Simulation summary

compound	space group	system	theory	remark	result	observed
PbHfS$_3$	R3c	-1.6% biaxial strain parallel to (0001)	LDA	-	computed E$_g$ (direct) 1.187 eV	-
xenon (Xe)	P6$_3$/mmc	at 3 GPa	LDA	-	harmonic average of the effective mass of holes over crystal directions 0.803 mₑ	-
Ca$_2$PdAu$_3$In$_2$	P3m1	-	GGA-PBEsol	-	computed E$_{gap}$ 0.00 eV	-
BaCe$_4$Y$_4$	I4/mmm	-	r²SCAN	-	minimum optical phonon frequency ω$_{min}$ at the Γ point (imaginary modes negative) 55.69 cm⁻¹	-
In3BN2P2	P3m1	-	vdW-DF3-opt1	-	DOS within ~0.2 eV of E$_F$ 0.100 states/eV per atom	-
ZnInGaSnN$_4$	Aem2	Cm-ordered, unlike-pair fraction 100%	LDA	doubtful: it includes the strain energy of another functional's geometry	ΔE$_f$ -0.32 eV/atom	-
C$_3$H$_9$ClSi	P2$_1$/m	-	rVV10	-	volume per atom 10.7 Å³ per atom	volume = 11.72 Å³/atom (157 K, diffraction)
TiPdPb	F$\bar{4}$3m	-	LDA	-	minimum optical phonon frequency ω$_{min}$ at the Γ point (imaginary modes negative) 171.0 cm⁻¹	-
MgLi$_2$SiS$_4$	I$\bar{4}$2m	-	GGA-PBEsol	-	computed E$_{gap}$ 3.14 eV	-
WCrNi	Imma	-	r²SCAN	-	maximum distance from Cr to its first-shell neighbors 2.374 Å	-
zirconium disilicide (ZrSi$_2$)	P6$_2$22	-	LDA	-	volume per atom 16.0 Å³ per atom	ZrSi2 (Cmcm): volume = 16.79 Å³/atom (diffraction)
Sc$_3$GeN	Pm$\bar{3}$m	at 12 GPa	PET-OMAD-S (machine-learned potential)	-	volume per atom 14.6 Å³ per atom	-
Pd$_3$In$_7$	Im$\bar{3}$m	ε = +2.4% along [001], all other strain components zero	r²SCAN	-	total energy per atom referenced to zero strain 5.276 meV atom⁻¹; applied uniaxial stress (σ > 0 for tension) 3.258 GPa	-
Ga$_4$Al$_2$As$_3$Bi$_3$	P3m1	+1.8% shear deformation between [11$\bar{2}$0] and [0001]	optPBE-vdW	-	total energy per atom referenced to zero strain 0.656 meV atom⁻¹; τ$_{shear}$ 0.409 GPa	-
YWF$_6$	Fm$\bar{3}$m	-	GGA-PBEsol	-	DOS within ~0.2 eV of E$_F$ 1.599 states/eV per atom; Hill-averaged shear modulus G$_H$ 24.48 GPa; Young's modulus E in the Hill approximation 67.61 GPa; stiffness matrix element C11 249.2 GPa; stiffness matrix element C12 17.00 GPa; stiffness matrix element C44 1.12 GPa	-
W$_2$CrMn	Fm$\bar{3}$m	-	rev-vdW-DF2	without LO-TO splitting	highest Γ-point phonon frequency 290 cm⁻¹	-
NiAu2	I4/mmm	-	LDA	-	DOS within ~0.4 eV of E$_F$ 1.224 states/eV per atom	-
C$_2$H$_6$Br$_5$SeTa	Cmc2$_1$	-0.8% biaxial strain parallel to (100)	mBEEF	doubtful	electron effective mass m* 4.11 mₑ	-
BaAgNiAl5	C2/m	+1.5% uniaxial strain along [010]	PET-MAD-S 1.6 (machine-learned potential)	-	volume per atom 19.7 Å³ per atom	-
InTe2	P-3m1	-	HISS	-	computed E$_{gap}$ 0.00 eV	-
La3Ga5SnO14	P321	-3% biaxial strain in the (0001) plane	HSE06	-	volume per atom 12.8 Å³ per atom	unstrained La3Ga5SnO14 (P321): volume = 13.19 Å³/atom (diffraction)
ordered HgSn$_{0.5}$Si$_{0.5}$As$_2$	Aem2	-	PET-OMAD-S (machine-learned potential)	-	ΔE$_f$ 0.04 eV/atom	-
FeAu$_2$In	Pmmm	+3% strain applied along the [100] axis	GGA-PBEsol	-	a-axis lattice constant 4.112 Å; b lattice parameter 3.969 Å; cell parameter along the c axis 4.089 Å; density 14.05 g/cc; average nearest-neighbor distance 2.849 Å; shortest Au–X distance (X in the first shell) 2.849 Å	-
TaW2Ga	Ama2	-	AM05	doubtful: it includes the strain energy of another functional's geometry	ΔE$_f$ -0.06 eV/atom	-